{"compound": "hexagonal Ni6BeSi2", "space_group": "P-62m, no. 189", "system": "no spin", "method": "DFT-r2SCAN", "mean atomic volume [A^3/atom]": 10.2}
{"compound": "orthorhombic Sr2Fe3O3Se2", "space_group": "Pbam, no. 55", "method": "DFT-r2SCAN", "max. atomic moment [Bohr magnetons]": 3.19, "magnetisation μ0M [T]": 0.00, "ferromagnetic stabilization energy relative to the lowest competing magnetic order [meV per magnetic atom]": -89, "observed": "ordered moment 3.31 μB (for Fe, 20 K, neutron powder diffraction)"}
{"compound": "Os2HfSn", "space_group": "Fm-3m", "method": "DFT-r2SCAN", "E_f [eV atom⁻¹]": -0.34}
{"compound": "triclinic SrGa2GeSe6", "space_group": "P1, no. 1", "method": "HSEsol", "computed minimum direct energy gap [eV]": 2.83, "theoretical density [g/cm³]": 4.91, "decomposition energy (negative if stable) [meV per atom]": 48}
{"compound": "monoclinic Tl2PdI4Br2", "space_group": "P21/c, no. 14", "method": "r²SCAN+rVV10", "theoretical density [g/cm³]": 6.55, "decomposition energy (negative if stable) [meV per atom]": 14, "cohesive energy per atom [eV atom⁻¹]": 2.50}
{"compound": "LiAlF4", "space_group": "P21/c", "method": "DFT-HSE06", "E_f [eV atom⁻¹]": -3.51}
{"compound": "trigonal K2BaGe4", "space_group": "P3m1, no. 156", "method": "DFT-r2SCAN", "E_f [eV atom⁻¹]": -0.25}
{"compound": "Ba2PbBiO6", "space_group": "R-3", "method": "DFT-r2SCAN", "theoretical density [g/cm³]": 8.07, "cohesive energy per atom [eV atom⁻¹]": 4.58, "DOS at the Fermi level [per eV per atom]": 0.089}
{"compound": "LiSb(BF4)F3", "space_group": "Pmn21", "method": "DFT-PBE", "computed Eg [eV]": 5.59}
{"compound": "monoclinic BeGaReO6", "space_group": "P21, no. 4", "method": "DFT-r2SCAN", "mean atomic volume [A^3/atom]": 13.8}
{"compound": "hexagonal Cs2PbF6", "space_group": "P-62m, no. 189", "method": "HSEsol", "E_f [eV atom⁻¹]": -2.37}
{"compound": "LiMnWCl6", "space_group": "C2", "method": "r²SCAN+U", "theoretical density [g/cm³]": 3.59, "decomposition energy (negative if stable) [meV per atom]": -9}
{"compound": "stishovite (silicon(IV) oxide)", "space_group": "P42/mnm, no. 136", "method": "DFT-r2SCAN", "rigidity modulus [GPa]": 226.5, "elastic modulus (E) [GPa]": 547, "observed": "shear modulus 220 GPa (stishovite (rutile structure), 298 K, isotropic average), Young's modulus 536.16 GPa (stishovite, 298 K, isotropic aggregate average from single-crystal elastic constants)"}
{"compound": "orthorhombic GeVSe", "space_group": "Immm, no. 71", "method": "the learned potential PET-OMATPES, at its own relaxed structure and not DFT's", "mean atomic volume of the MLFF-optimized structure [A^3/atom]": 16.50, "MLIP formation energy (MLIP-relaxed structures) [eV atom⁻¹]": -0.398, "formation energy with respect to competing phases, with relaxations and energies from the same ML interatomic potential [meV per atom]": 222}
{"compound": "LaZrSb", "space_group": "P4/nmm", "method": "r²SCAN+rVV10", "mean atomic volume [A^3/atom]": 28.1}
{"compound": "triclinic H5P3O10", "space_group": "P1, no. 1", "method": "DFT-r2SCAN", "theoretical density [g/cm³]": 2.31, "cohesive energy per atom [eV atom⁻¹]": 4.53}
{"compound": "hexagonal Mn3Cu3As2N", "space_group": "P-62m, no. 189", "method": "DFT-r2SCAN", "max. atomic moment [Bohr magnetons]": 3.68, "magnetisation μ0M [T]": 0.00, "Fermi-level spin polarization magnitude [%]": 0.0, "ferromagnetic stabilization energy relative to the lowest competing magnetic order [meV per magnetic atom]": -183.7}
{"compound": "orthorhombic LaNb2VO6", "space_group": "Amm2, no. 38", "method": "G0W0 with the Wannier-Mott model (from r²SCAN)", "lowest direct excitonic transition energy from G₀W₀ and the Bethe–Salpeter equation [eV]": 1.63}
{"compound": "tetragonal CsNa4AuSn4", "space_group": "I-4, no. 82", "method": "DFT-r2SCAN", "theoretical density [g/cm³]": 4.39, "cohesive energy per atom [eV atom⁻¹]": 2.38}
{"compound": "tetragonal Ba2Zn3As2O2", "space_group": "I4/mmm, no. 139", "method": "DFT-HSE06", "computed Eg [eV]": 1.05}
{"compound": "hexagonal YbIr3B2", "space_group": "P6/mmm, no. 191", "method": "DFT-r2SCAN", "net magnetic moment μ [μB/atom]": 0.00}
{"compound": "SrPtBi", "space_group": "Pnma", "method": "DFT-PBE", "net magnetic moment μ [μB/atom]": 0.00}
{"compound": "rhombohedral LiLaSe2", "space_group": "R-3m, no. 166", "method": "DFT-r2SCAN", "net magnetic moment μ [μB/atom]": 0.00}
{"compound": "triclinic Cs5MnS3I", "space_group": "P1, no. 1", "method": "DFT-PBE", "theoretical density [g/cm³]": 3.25, "decomposition energy (negative if stable) [meV per atom]": 91, "cohesive energy per atom [eV atom⁻¹]": 2.84}
{"compound": "Ba2ZnAs2", "space_group": "Ibam", "method": "r²SCAN+rVV10", "theoretical density [g/cm³]": 5.39, "decomposition energy (negative if stable) [meV per atom]": -57, "cohesive energy per atom [eV atom⁻¹]": 3.62}
{"compound": "rhombohedral Cs3Li3SbAs", "space_group": "R3m, no. 160", "method": "DFT-HSE06", "computed Eg [eV]": 1.67}
{"compound": "tetragonal TlHg2AsBr2", "space_group": "I-42d, no. 122", "method": "r²SCAN+rVV10", "net magnetic moment μ [μB/atom]": 0.00}
{"compound": "Hf4V2O11", "space_group": "C2/m", "method": "DFT-PBE", "net magnetic moment μ [μB/atom]": 0.24}
{"compound": "monoclinic Cu2(AsO4)F", "space_group": "C2/c, no. 15", "method": "DFT-r2SCAN", "E_f [eV atom⁻¹]": -1.20}
{"compound": "cubic Hf3Sn", "space_group": "Pm-3m, no. 221", "method": "DFT-r2SCAN", "theoretical density [g/cm³]": 12.61, "decomposition energy (negative if stable) [meV per atom]": 23, "cohesive energy per atom [eV atom⁻¹]": 5.85, "DOS at the Fermi level [per eV per atom]": 0.63}
{"compound": "B33 HfPt", "space_group": "Cmcm", "method": "DFT-r2SCAN", "mean atomic volume [A^3/atom]": 18.7, "observed": "HfPt (Pm-3m): volume 16.85 Å³/atom (diffraction)"}
{"compound": "orthorhombic LaMgAl", "space_group": "Imma, no. 74", "system": "(110) surface", "method": "DFT-r2SCAN", "surface energy [J/m^2]": 1.04}